{"formula": "Ga5P2As2Sb", "sg": "C2", "case": "(100) surface, 17.9 Å film", "xc": "MACE-MPA-0+D3(BJ) (machine-learned potential)", "surface energy γ [J m⁻²]": 1.10}
{"formula": "Sc2ZrIn(100) surface", "sg": "I4/mmm, No. 139", "case": "6.6 Å film", "xc": "r2SCAN", "average nearest-neighbor distance ⟨dNN⟩ [Å]": 3.069, "vertical distance between the film's topmost and bottommost nuclei [Å]": 4.385, "minimum nearest-neighbour distance [Å]": 2.983}
{"formula": "ScHfGe4", "sg": "Amm2", "case": "(110) surface, 8.0 Å film", "xc": "r2SCAN", "average nearest-neighbor distance ⟨dNN⟩ [Å]": 2.613, "vertical distance between the film's topmost and bottommost nuclei [Å]": 6.939, "minimum nearest-neighbour distance [Å]": 2.469}
{"formula": "CaVB4", "sg": "P6/mmm, No. 191", "xc": "HSE06", "density of electronic states g(E) within roughly 0.4 eV on either side of the Fermi level [states/eV per atom]": 0.271}
{"formula": "NaCu2H2Se2O10", "sg": "C2/m", "case": "neutral O vacancy (site 1 of 4), 34-atom cell", "xc": "LDA", "remark": "doubtful", "total spin magnetic moment of the cell [μB]": 0.250, "max. atomic spin moment ms [μB]": 0.251}
{"formula": "V2Ti2O7(010) surface", "sg": "P-1, No. 2", "case": "15.0 Å film", "xc": "PBEsol", "surface energy γ [J m⁻²]": 0.96}
{"formula": "TiPd4Ni3Ge4(001) surface", "sg": "P-42m, No. 111", "case": "12.8 Å film", "xc": "HISS", "remark": "doubtful", "E_vac − EF [eV]": 4.59}
{"formula": "Hf3ZrO", "sg": "R-3m, No. 166", "case": "tin substituting for zirconium (SnZr), 1 in 7", "xc": "r²SCAN+SOC", "density of electronic states g(E) within roughly 0.4 eV on either side of the Fermi level [states/eV per atom]": 0.673}
{"formula": "Ag2BiO3", "sg": "Pc, No. 7", "xc": "HSE06", "computed bandgap energy [eV]": 1.79, "experiment": "Ag2BiO3 (orthorhombic Pnn2): band gap = 1.25 eV (ceramic, spectroscopic ellipsometry)"}
{"formula": "WRhPt", "sg": "I4mm, No. 107", "xc": "PBEsol", "enthalpy of formation [eV atom⁻¹]": -0.26}
{"formula": "PdTl2F6(110) surface", "sg": "Fm-3m, No. 225", "case": "9.0 Å film", "xc": "HSE06", "surface energy γ [J m⁻²]": 0.10}
{"formula": "Sc6GeS5", "sg": "C2/m, No. 12", "case": "boron substituting for sulfur (BS) (site 3 of 3), 1 in 20", "xc": "PBEsol", "remark": "doubtful", "ΔE_sub [eV]": 2.78}
{"formula": "Cd2Hg2ZnTe5", "sg": "I-4m2, No. 119", "xc": "r²SCAN+D3(BJ)-ATM", "conduction-band effective mass [mₑ]": 0.04}
{"formula": "K4SrCd3Bi4", "sg": "I-42m, No. 121", "xc": "r2SCAN", "ρ [g cm⁻³]": 5.367, "average nearest-neighbor distance ⟨dNN⟩ [Å]": 3.258, "cell parameter a [Å]": 7.232, "c [Å]": 16.77, "mean Sr–neighbor distance (4 nearest neighbors) [Å]": 3.229, "mean Cd–neighbor distance (4 nearest neighbors) [Å]": 3.096}
{"formula": "MnIr7", "sg": "I4/mmm, No. 139", "case": "molybdenum substituting for manganese (MoMn), 1 in 4", "xc": "r²SCAN+rVV10", "ΔE_sub [eV]": -0.38}
{"formula": "CrSb3S8", "sg": "R-3m, No. 166", "case": "neutral chromium antisite on the antimony site (CrSb), 24-atom cell, from the pure elements", "xc": "r²SCAN+rVV10", "remark": "doubtful: it includes the strain energy of another functional's geometry", "formation enthalpy [eV]": -1.80}
{"formula": "LaYNi4Sn2", "sg": "P-6m2", "case": "(11-20) surface, 4.3 Å film", "xc": "PET-OMat-S (machine-learned potential)", "surface energy γ [J m⁻²]": 1.06}
{"formula": "Hf3Te2", "sg": "I4/mmm, No. 139", "case": "sheet, 1 layer", "xc": "vdW-DF3-opt2", "energy of cleavage [J m⁻²]": 0.48}
{"formula": "BaIr8P4", "sg": "I4/m, No. 87", "xc": "r²SCAN+SOC", "density of electronic states g(E) within roughly 0.4 eV on either side of the Fermi level [states/eV per atom]": 0.388}
{"formula": "Sr2Mn2SnO8", "sg": "C2/m", "case": "(110) surface, 5.2 Å film", "xc": "HSE06", "conduction band minimum below the vacuum level [eV]": 3.00}
{"formula": "SnW2MoS8", "sg": "P-6m2, No. 187", "case": "chlorine substituting for sulfur (ClS) (site 2 of 4), 1 in 24", "xc": "r²SCAN+D3(BJ)", "cell parameter a [Å]": 3.278, "c [Å]": 24.57, "average bond length at the dopant site (3 nearest neighbors) [Å]": 2.520, "relative variation of the volume per atom [%]": 0.229}
{"formula": "Sc8Ni6InSn", "sg": "P2/m", "xc": "HSEsol+SOC", "computed bandgap energy [eV]": 0.00}
{"formula": "CaMg2Hg3O6", "sg": "C2/m, No. 12", "xc": "r2SCAN", "mean electronic dielectric constant ε∞": 4.510, "n_avg (long-wavelength limit, mean over directions)": 2.124}
{"formula": "Pt2Cu(001) surface", "sg": "Cmcm, No. 63", "case": "7.7 Å film", "xc": "r²SCAN+SOC", "surface energy γ [J m⁻²]": 2.09}
{"formula": "trigonal LN", "case": "neutral lithium antisite on the niobium site (LiNb), 40-atom cell", "xc": "HSE06", "remark": "doubtful", "computed widest band gap in the vicinity of the Fermi level [eV]": 2.145, "experiment": "undoped LiNbO3 (R3c): band gap = 4.19 eV (ultraviolet reflectivity)"}
{"formula": "Y5ScCu4", "sg": "P4/mmm, No. 123", "xc": "BEEF-vdW", "density of electronic states g(E) within roughly 0.4 eV on either side of the Fermi level [states/eV per atom]": 1.009}
{"formula": "Ti2MoGe2", "sg": "P4/mbm", "case": "(100) surface, 13.2 Å film", "xc": "PBEsol", "E_vac − EF [eV]": 4.31}
{"formula": "TiTa5Al2C4", "sg": "P3m1", "case": "Ga substituting for Al (next to 6 Al and 6 Ta), 1 in 8", "xc": "r2SCAN", "density of electronic states g(E) within roughly 0.4 eV on either side of the Fermi level [states/eV per atom]": 0.272}
{"formula": "Nb5W4Al(101) surface", "sg": "P4/mmm, No. 123", "case": "12.7 Å film", "xc": "r2SCAN", "density of electronic states g(E) within roughly 0.2 eV on either side of the Fermi level [states/eV per atom]": 0.811}
{"formula": "CsCrTe2", "sg": "R-3m", "case": "(11-20) surface, 4.1 Å film", "xc": "PBEsol", "E_vac − EF [eV]": 3.55}
{"formula": "MgGa2Te4", "sg": "I-42m", "xc": "MACE-MPA-0 (machine-learned potential)", "average volume per atom [Å³ per atom]": 33.1}
{"formula": "Sr4Al2Ge2BiAs", "sg": "Pm, No. 6", "xc": "r2SCAN", "average volume per atom [Å³ per atom]": 31.7}